DFT results

## monoclinic RhFeSb6 (C2/m, No. 12)
r²SCAN results
volume: 24.8 Å^3/atom

## tetragonal GaPt2ScCa (I-4m2, No. 119)
r²SCAN results
volume: 20.2 Å^3/atom

## tetragonal Al4NiSrSi2 (P4/mmm, No. 123)
r²SCAN results
volume: 17.6 Å^3/atom

## orthorhombic PdCoRb2O4 (Amm2, No. 38)
r²SCAN+U results
volume: 20.5 Å^3/atom

## monoclinic Sc2ErRb3Se6 (C2/m, No. 12)
r²SCAN+rVV10 results
volume: 27.9 Å^3/atom

## Sc2Mn4Fe3C3 (C2/c)
r²SCAN results
volume: 11.7 Å^3/atom

## Rb3Li2CuF9 (P-3m1)
r²SCAN results
volume: 14.2 Å^3/atom

## monoclinic ZnAgPtBa2 (P21/m, No. 11)
r²SCAN results
volume: 30.5 Å^3/atom

## SmFeGe2O7 (P21/c)
r²SCAN+U results
volume: 12.4 Å^3/atom
observed: volume 12.37 Å³/atom (300 K, diffraction)

## monoclinic Cu5Sr2F14 (C2/c, No. 15)
r²SCAN results
volume: 12.3 Å^3/atom

## MgFeRh4Ga2 (P4/mmm)
r²SCAN results
volume: 13.6 Å^3/atom

## Sr3Ir3Si2 (Pnma)
r²SCAN results
volume: 21.9 Å^3/atom

## Sc4IrCu2Ga (R-3m)
r²SCAN results
volume: 17.3 Å^3/atom

## tetragonal NpBaRbS4 (I4mm, No. 107)
r²SCAN+rVV10 results
volume: 30.4 Å^3/atom

## AgSb (C2/m)
r²SCAN results
volume: 24.4 Å^3/atom

## monoclinic TcK3Rb2O6 (C2/m, No. 12)
r²SCAN results
volume: 17.2 Å^3/atom

## Mo3(PO4)4 (P21/c)
r²SCAN+U results
volume: 13.2 Å^3/atom

## orthorhombic Ga5Ir2Sr (Immm, No. 71)
r²SCAN results
volume: 18.8 Å^3/atom

## orthorhombic MoNaRb2OF5 (Fmm2, No. 42)
r²SCAN+U results
volume: 15.8 Å^3/atom

## triclinic Cr2Sr5N7 (P-1, No. 2)
r²SCAN results
volume: 16.2 Å^3/atom

## monoclinic AlGa2Ti3 (C2/c, No. 15)
r²SCAN results
volume: 15.8 Å^3/atom

## tetragonal ZnAg2Sc (I-4m2, No. 119)
r²SCAN results
volume: 17.5 Å^3/atom

## C18H10FeN4 (P-1)
r²SCAN+rVV10 results
volume: 10.7 Å^3/atom

## cubic GaIrFeTa (F-43m, No. 216)
r²SCAN results
volume: 14.3 Å^3/atom